Simulation summary

optB86b-vdW predicts that CoAuIn3 in P3m1 has a density of states within about 0.2 eV of the Fermi level of 0.363 states/eV per atom.

vdW-DF2 predicts that BaMg3O4 in Pm-3m (remark: doubtful: the gap is so narrow that the bands may be inverted) has a hole mass (harmonic mean over directions) of 0.592 m_e.

DFT-r2SCAN predicts that Sn5C3Si2 in Cm has a density of states within about 0.2 eV of the Fermi level of 0.106 states/eV per atom.

AM05 predicts that CuInSO in C2/m has a formation energy of -0.69 eV/atom.

DFT-PBEsol gives ordered Sr1.5Ca0.5Mg in P4/mmm a bulk modulus of 18 GPa.

SevenNet-0 (machine-learned potential) predicts that Pt2AgAu in P2/m has a lowest optical phonon at the zone centre (negative if imaginary) of 46.39 cm⁻¹.

r2SCAN+D3(BJ) predicts that LuTiSbO6 in P312 has a volume of 12.0 Å³/atom.

DFT-HSE06 predicts that ZrNbW4 in F-43m has a calculated band gap of 0.00 eV.

DFT-r2SCAN gives BaZrS3 in C2/m a calculated smallest direct gap of 0.576 eV. As measured, BaZrS3 (distorted perovskite, Pnma) has a band gap of 1.83 eV (powder, diffuse reflectance and transmittance).

DFT-PBEsol predicts that In2Al2SbAs3 in Cm has a transverse speed of sound in a polycrystal of 2.480 km/s and an elastic Debye temperature of 274.9 K.

DFT-r2SCAN predicts that BaWAs3 in C2/m (at 3 GPa) has a volume of 27.3 Å³/atom.

PBEsol+SOC gives GdNi4In in F-43m a magnetic moment of 1.15 μB/atom. In experiments on it, the saturation moment per atom is 1.15 μB (powder, 2 K, SQUID magnetometry).

PET-MAD-S 1.6 (machine-learned potential) predicts that B4N2PAs in R3m (-1% uniaxial strain along [0001]) has a volume of 9.1 Å³/atom.

DFT-HSE06 gives Na2CdSe2 in P3m1 (on the lattice of Na2CdS2) a calculated band gap of 1.72 eV.

PBEsol on HSE06 bands with spin–orbit coupling gives TiSi2C3 in I-4m2 an electron mobility at 300 K (mean over directions) of 64.51 cm²/(V s), an electron mobility at 300 K (in the basal plane) of 89.94 cm²/(V s), an electron mobility at 300 K (along c) of 13.64 cm²/(V s), an electron mobility at 300 K (along the stress) of 13.64 cm²/(V s) and an electron mobility at 300 K (across the stress, on average) of 89.94 cm²/(V s).

DFT-PBEsol gives ScAl3N4 in Pm (+1% biaxial strain in the (100) plane) a volume of 11.4 Å³/atom.

TM gives SnZr3SSe7 in P3m1 a calculated band gap of 0.46 eV.

PET-OMat-S (machine-learned potential) predicts that Mg4S3Te in Cm has a volume of 25.6 Å³/atom.

r2SCAN+D4 predicts that B2AsN in P-4m2 (remark: doubtful: the gap is so narrow that the bands may be crossed or inverted) has a calculated band gap of 0.14 eV.

DFT-r2SCAN predicts that ordered HfTa0.5Nb0.5Si0.25Ge0.75 in C2 has a volume of 18.1 Å³/atom.

DFT-PBEsol gives La4SeS3F4 in Fmm2 a mean electronic relative permittivity of 6.095 and a long-wavelength refractive index (mean over directions) of 2.469.

DFT-PBEsol gives HfNi4Au in F-43m a bulk modulus of 216 GPa.

MS1 gives Mg2Nb2Se7 in C2/m a formation energy of -0.73 eV/atom.

DFT-r2SCAN gives TiNbN in P4/nmm a density of 6.711 g/cm³, a mean distance to the nearest neighbour of 2.109 Å, a lattice constant a of 2.944 Å, a lattice constant c of 8.835 Å and a mean distance from the Nb site to its first shell of neighbours of 2.159 Å.

DFT-r2SCAN gives CuAu-ordered In0.5Ga0.5P in P-4m2 (-1% axial strain in the [001] direction) a volume of 22.8 Å³/atom.

DFT-r2SCAN gives Sr2ScAgF8 in I4/mmm a volume of 14.4 Å³/atom.

DFT-PBEsol predicts that SrCoS2O8 in C2/m (remark: doubtful) has a hole mass (harmonic mean over directions) of 8.709 m_e.

DFT-PBEsol gives Nb10ReNi in I4/mmm a volume of 16.7 Å³/atom.

DFT-r2SCAN predicts that NaAgBr6 in R-3 has a density of states within about 0.2 eV of the Fermi level of 0.757 states/eV per atom.

DFT-r2SCAN predicts that HfO2 in P42/nmc (+2.4% biaxial strain in the (100) plane, other dimensions held) has a calculated smallest direct gap of 5.267 eV. As measured, unstrained HfO2 (phase not stated) has a smallest direct gap of 5.9 eV.

DFT-PBEsol predicts that K2AgOI in P4/mmm (remark: doubtful) has a hole mass (harmonic mean over directions) of 1.503 m_e.

DFT-PBEsol gives ordered PbZnS0.5TeSe0.5 in Pm (remark: doubtful) a mean electronic relative permittivity of 12.64 and a long-wavelength refractive index (mean over directions) of 3.555.